PBE run on LaPd2Sb2 (P4/nmm), (100) surface, 6.9 Å film (remark: doubtful: it includes the strain energy of another functional's geometry) finished: surface energy = 0.67 J/m²
PBEsol run on Ga₂AlN₃ (Cmc2₁), neutral vacant N site (Va_N) (site 1 of 3), 24-atom cell finished: theoretical widest gap near the Fermi level = 1.991 eV, theoretical gap between filled and empty levels = 0.000 eV [measured: Ga2AlN3 (alloy, P63mc): band gap = 4.09 eV (film, photoluminescence peak)]